the hafnium titanium oxide HfTi7O16 (No. 1) (+2% strain applied along the [001] axis) was studied in evGW0@r²SCAN, where its calculated band gap Eg equals 4.24 eV.

Within HSE06, Mn3Fe (P63/mmc) is found to have a calculated band gap Eg of 0.00 eV.

Within PBEsol, Be2Mg3SSe4 (No. 119) is found to have a calculated band gap Eg of 2.62 eV.

Within mTASK, carbon dioxide (No. 225) (pressurized to 6 GPa) is found to have a calculated band gap Eg of 0.00 eV.

A sheet of SnS2 (+1% biaxial strain in its plane) was studied in SCAN, where its calculated band gap Eg equals 1.95 eV.

Within PBEsol+DMFT, CoPd5 intermetallic (No. 155) (pressurized to 12 GPa) is found to have a calculated band gap Eg of 0.00 eV.

Within SCAN0, the magnesium cadmium beryllium sulfide Mg4CdBeS6 (No. 10) is found to have a calculated band gap Eg of 3.83 eV.

Within GW (G0W0 from PBE), NaBaTiBiO6 (F-43m) (-0.5% biaxial strain in the (001) plane) is found to have a calculated band gap Eg of 2.50 eV.

Within HSE06, Ca2ScRuO6 (C2/m) is found to have a calculated band gap Eg of 1.97 eV.

Within HSE06, Co4Pd3Ni3 intermetallic (No. 156) (uniaxially strained by +2% along [11-20], zero transverse strain) is found to have a calculated band gap Eg of 0.00 eV.

Within HSE06, the rhodium palladium oxide RhPdO2 (No. 166) (uniaxially strained by -2.4% along [0001], zero transverse strain) is found to have a calculated band gap Eg of 0.00 eV. In the lab, unstrained RhPdO2 (R-3m) shows a band gap of 0 eV (metallic, no gap).

Within r2SCAN, Nb4Ta3Mo2 intermetallic (No. 164) (pressurized to 4 GPa) is found to have a calculated band gap Eg of 0.00 eV.

NiAgAl2 intermetallic (No. 225) was studied in HSE06, where its calculated band gap Eg equals 0.00 eV.

the barium strontium zirconium oxide BaSrZr2O6 (No. 160) (pressurized to 5 GPa) was studied in MS0, where its calculated band gap Eg equals 3.93 eV.

HfCoNiSi2 (Cccm) (+1.2% biaxial strain in the (001) plane) was studied in AM05, where its calculated band gap Eg equals 0.00 eV.

Within GW (G0W0 from PBEsol), the zirconium titanium oxide Zr3TiO8 (No. 215) is found to have a calculated band gap Eg of 5.40 eV.